hexagonal Al3C5Hf3 in P63/mmc, (0001) plane strained biaxially by +1% by DFT (PBEsol) -> calculated band gap E_g 0.0 eV
monoclinic LaLuO8Ta2 in C2 by HSE06@PBE -> calculated band gap E_g 5.9 eV
trigonal Ge6Pb2Si3Sn in P31m, (0001) plane strained biaxially by -2.4% by WC -> calculated band gap E_g 0.0 eV
trigonal LaSe3Y in P3m1 by GW (G0W0 from PBE) -> calculated band gap E_g 2.5 eV
monoclinic SSe7Sn2Zr2 in Cm, (100) plane strained biaxially by -3% by DFT (LDA) -> calculated band gap E_g 0.0 eV
Ge4SSe3 in Pm by GW (G0W0 from PBEsol) -> calculated band gap E_g 1.1 eV [experiment: GeS0.25Se0.75 (alloy, Pnma): band gap = 1.27 eV (nanostructure, diffuse reflectance)]
orthorhombic Ge2N2O in Cmc21 by DFT (PBE) -> calculated band gap E_g 2.5 eV
tetragonal Nb5Si3 in I4/mcm, (001) plane strained biaxially by +2% by DFT (PBE) -> calculated band gap E_g 0.0 eV [experiment: unstrained Nb5Si3 (I4/mcm): band gap = 0 eV (metallic, no gap)]
cubic AlMoRu2 in Fm-3m, fixed NbRu2Al cell by DFT (PBE) -> calculated band gap E_g 0.0 eV
orthorhombic MgPbSSe in Pmm2 by DFT (PBEsol) -> calculated band gap E_g 0.3 eV
HfZrSnGeO8 in Pm, -1.5% uniaxial strain along [001] by GW (G0W0 from PBEsol) -> calculated band gap E_g 3.9 eV
hexagonal GaInSe2 in P-6m2 by GW (G0W0 from PBE) -> calculated band gap E_g 1.2 eV
tetragonal O6PbSr2Ti in P4/mmm by DFT (PBEsol) -> calculated band gap E_g 0.4 eV
monoclinic GeO6SiW in P2, (001) plane strained biaxially by +1% by DFT (LDA) -> calculated band gap E_g 0.3 eV
Hg7ZnSe3Te5 in R3m, +2.25% biaxial strain in the (0001) plane by DFT (r2SCAN) -> calculated band gap E_g 0.0 eV
ScSb3Se2Te4 in Pm by PBE+D3(BJ) -> calculated band gap E_g 0.5 eV
zinc-blende CdTe in F-43m, fixed HgTe cell by BLYP -> calculated band gap E_g 0.3 eV [experiment: unstrained CdTe (zincblende, F-43m): band gap = 1.43 eV (298 K)]
orthorhombic AlB3N4 in Imm2, pressure: 0.5 GPa by PBE+D3(BJ) -> calculated band gap E_g 2.3 eV
NaNbO3 in Pna21, +3% biaxial strain in the (001) plane, other dimensions held by DFT (PBE) -> calculated band gap E_g 2.6 eV [experiment: unstrained NaNbO3 (perovskite, Pbcm): band gap = 3.3 eV]
brucite H2MgO2 in P-3m1, sheared by +4.5% between the [0001] and [1-100] axes by rev-vdW-DF2 -> calculated band gap E_g 4.3 eV
rhombohedral GeSi6Sn in R3m, (0001) plane strained biaxially by +1.2% by B3PW91 -> calculated band gap E_g 1.1 eV
zinc-blende NY by GW (G0W0 from PBE) -> calculated band gap E_g 2.6 eV [experiment: NY (Fm-3m): band gap = 1.5 eV]
trigonal AlInN3Sc in P3m1 by PBE0 -> calculated band gap E_g 3.6 eV
SnGe2Te3 in I4/mmm by optB86b-vdW -> calculated band gap E_g 0.2 eV
hexagonal Al2CO in P-6m2, pressure: 3 GPa by DFT (r2SCAN) -> calculated band gap E_g 2.6 eV
hexagonal CFKO3Sr in P-6m2 by DFT (LDA) -> calculated band gap E_g 4.2 eV [experiment: optical gap = 6.36 eV (single crystal, UV transmission cut-off wavelength)]
trigonal CdHgSSe in P3m1 by hybrid DFT (HSE06) -> calculated band gap E_g 0.4 eV
cubic HfPtSi in F-43m by GW (G0W0 from PBE) -> calculated band gap E_g 1.6 eV
monoclinic Al6N5P in Cm by HSE06@PBE -> calculated band gap E_g 1.5 eV
cubic BaO3Ti by GW (G0W0 from LDA) -> calculated band gap E_g 3.1 eV [experiment: band gap = 3.41 eV (thermal gap from high-temperature equilibrium conductivity (above 600 C), conductivity minimum vs PO2)]
Mg2GeZnO4 in R3m by LAK -> calculated band gap E_g 2.1 eV
trigonal In4SSe2Te in P3m1 by PBE0@PBE -> calculated band gap E_g 1.6 eV